Simulation summary

At the r2SCAN+rVV10 level, InGa$_4$As$_5$ (space group P2$_1$, no. 4) shows a B$_0$ of 71 GPa. According to DFT (r2SCAN), ZrGa$_4$ (space group P4/mmm, no. 123) has a B$_0$ of 94 GPa. At the DFT-PBEsol level, tricopper arsenide (Cu$_3$As) (space group P6$_3$/mmc, no. 194) shows a B$_0$ of 141 GPa. According to DFT (r2SCAN), Ti$_3$Au$_2$C$_2$ (space group R$\bar{3}$m, no. 166) has a B$_0$ of 175 GPa. At the r2SCAN+rVV10 level, PdSiB$_2$O$_6$ (space group I$\bar{4}$2d, no. 122) shows a B$_0$ of 134 GPa. At the r2SCAN+rVV10 level, tellurium dioxide (TeO$_2$) (space group I4$_1$/a, no. 88) shows a B$_0$ of 43 GPa. In experiments on TeO2 (tetragonal, P41212), the bulk modulus is 46.75 GPa (298 K, isothermal, Hill average from single-crystal constants, ultrasonic pulse). According to DFT (r2SCAN), MgCdAs$_4$ (space group F222, no. 22) has a B$_0$ of 44 GPa. According to DFT (r2SCAN), NaMgSF (space group Pnma, no. 62) has a B$_0$ of 42 GPa. According to DFT (r2SCAN), gallium antimonate (GaSbO$_4$) (space group P2$_1$2$_1$2, no. 18) has a B$_0$ of 210 GPa. At the DFT (r2SCAN) level, BaY$_2$Hf$_4$Se$_{12}$ (space group C2/m, no. 12) shows a B$_0$ of 26 GPa. According to r2SCAN+rVV10, Al$_8$Sb$_3$As$_5$ (space group P$\bar{4}$2m, no. 111) has a B$_0$ of 68 GPa. According to r2SCAN+rVV10, LiAc3GeTe3 (space group I4132) has a B$_0$ of 42 GPa. At the DFT (r2SCAN) level, Ru$_2$NbGe (space group I4/mmm, no. 139) shows a B$_0$ of 251 GPa. According to DFT (r2SCAN), RbSc$_3$Hf$_2$N$_6$ (space group P6$_3$/mmc, no. 194) has a B$_0$ of 169 GPa. According to DFT (r2SCAN), YScOSe2 (space group Pnma) has a B$_0$ of 78 GPa. According to DFT (r2SCAN), orthorhombic palladium disulfide has a B$_0$ of 40 GPa. According to DFT (r2SCAN), CsRbPbS3 (space group P-1) has a B$_0$ of 15 GPa. At the r2SCAN+rVV10 level, Rb$_4$NaVWO$_4$F$_8$ (space group Cm, no. 8) shows a B$_0$ of 29 GPa. According to DFT (r2SCAN), silver(I) oxide (Ag$_2$O) (space group Ibam, no. 72) has a B$_0$ of 83 GPa. At the r2SCAN+rVV10 level, BaW4N5 (space group P4/mmm) shows a B$_0$ of 202 GPa. At the DFT (r2SCAN) level, Re$_5$RuN$_2$ (space group Pmc2$_1$, no. 26) shows a B$_0$ of 408 GPa. According to DFT (r2SCAN), Ti$_2$CoAl$_3$ (space group R$\bar{3}$m, no. 166) has a B$_0$ of 120 GPa. According to r2SCAN+rVV10, KSi3P3 (space group Pbam) has a B$_0$ of 35 GPa. According to r2SCAN+rVV10, Nb5Se8 (space group P63/mmc) has a B$_0$ of 82 GPa. According to DFT (r2SCAN), PbCe8Cu2O20 (space group I41/a) has a B$_0$ of 157 GPa. According to DFT (r2SCAN), Ru$_2$VGe (space group Fm$\bar{3}$m, no. 225) has a B$_0$ of 258 GPa. According to r2SCAN+U, CaNiO$_3$ (space group P6$_3$22, no. 182) has a B$_0$ of 121 GPa. At the DFT (r2SCAN) level, magnesium tantalate (MgTa$_2$O$_6$) (space group P321, no. 150) shows a B$_0$ of 154 GPa. As measured, MgTa2O6 (P42/mnm) has a bulk modulus of 205.8 GPa (powder, high-pressure synchrotron X-ray diffraction). According to DFT (r2SCAN), RbScAl$_4$CTeSe$_5$ (space group Cm, no. 8) has a B$_0$ of 67 GPa. At the DFT (r2SCAN) level, Li$_2$ZnSnSe$_2$S$_2$ (space group Pc, no. 7) shows a B$_0$ of 38 GPa. According to DFT (r2SCAN), Cs2Ga2O(BO3)2 (space group P321) has a B$_0$ of 55 GPa. According to DFT (r2SCAN), BaSrAs$_2$ (space group P$\bar{6}$2m, no. 189) has a B$_0$ of 39 GPa.